How well do first-principles methods describe monoclinic Ni3(AsO4)2?

Volume
- calculated, r2SCAN+U: 10.84 Å³/atom
- expt.: 10.79 Å³/atom (diffraction)

Density
- calculated, r2SCAN+U: 5.35 g/cm³
- expt.: 5.37 g/cm³ (monoclinic)
- expt.: 5.388 g/cm³ (xanthiosite, X-ray density)